Computed values

We ran PBE on LuTaO4 (P-4m2) (at 10 GPa) and found that its theoretical bandgap is 2.1 eV.
When NaYAsBr (R3m, No. 160) (ε_biax = +2% in the (0001) plane, all other strains zero) is calculated with revPBE, the theoretical bandgap is 2.2 eV.
We ran WC on PdTe2 (P-3m1, No. 164) (under biaxial strain of -3% in the (0001) plane) and found that its theoretical bandgap is 0.0 eV. Measurements on unstrained PdTe2 (C6, P-3m1) find a band gap of 0 eV (a metal, no gap).
When Ge3Sn (P-4m2, No. 115) is calculated with PBEsol0, the theoretical bandgap is 0.0 eV.
When AlN (ε_biax = +1% in the (10-10) plane, all other strains zero) is calculated with B3LYP, the theoretical bandgap is 5.8 eV. When unstrained AlN (2H, P63mc) is measured, the band gap is 6.2 eV (300 K).
When Y2O3 (R-3c) is calculated with PBE, the theoretical bandgap is 4.5 eV. Measurements on Y2O3 (bixbyite, Ia-3) find a band gap of 5.5 eV.
We ran WC on Ru4BiP (P4mm) and found that its theoretical bandgap is 0.0 eV.
We ran LAK on Pb2SSe (P4/mmm, No. 123) (uniaxial [001] strain of +1%) and found that its theoretical bandgap is 1.1 eV. When unstrained PbS0.5Se0.5 (alloy, Fm-3m) is measured, the band gap is 0.33 eV (300 K).
When GaAl2N3 (P3m1, No. 156) (under biaxial strain of +2% in the (0001) plane) is calculated with PBE0@PBE, the theoretical bandgap is 4.6 eV. Experimentally, GaAl2N3 (alloy, P63mc) has a band gap of 4.87 eV (film, optical transmittance and reflectance).
We ran HSE06@PBE on Li3AgCl3Br (I4mm, No. 107) (uniaxial [110] strain of +2%) and found that its theoretical bandgap is 3.7 eV.
When Zn3SSeTe (P3m1, No. 156) is calculated with r2SCANh, the theoretical bandgap is 1.5 eV.
We ran HSE06@PBE on WMoS4 (P-3m1, No. 164) and found that its theoretical bandgap is 1.4 eV. In the lab, WMoS4 (alloy, P63/mmc) shows a band gap of 1.4 eV (photoluminescence at ambient conditions).
When K2ClI (P4/mmm, No. 123) is calculated with PBE, the theoretical bandgap is 4.2 eV.
We ran mBJ on ScInGaAlN4 (Pm, No. 6) and found that its theoretical bandgap is 2.9 eV.
We ran PBE on K2NaAsCl6 (Fm-3m, No. 225) (at 2 GPa) and found that its theoretical bandgap is 3.0 eV.
When Sb2O3 (Fd-3m) (+1% biaxial strain in the (001) plane, other dimensions held) is calculated with HSE06@PBE, the theoretical bandgap is 4.1 eV. As measured, unstrained Sb2O3 (senarmontite, Fd-3m) has a band gap of 4.2 eV.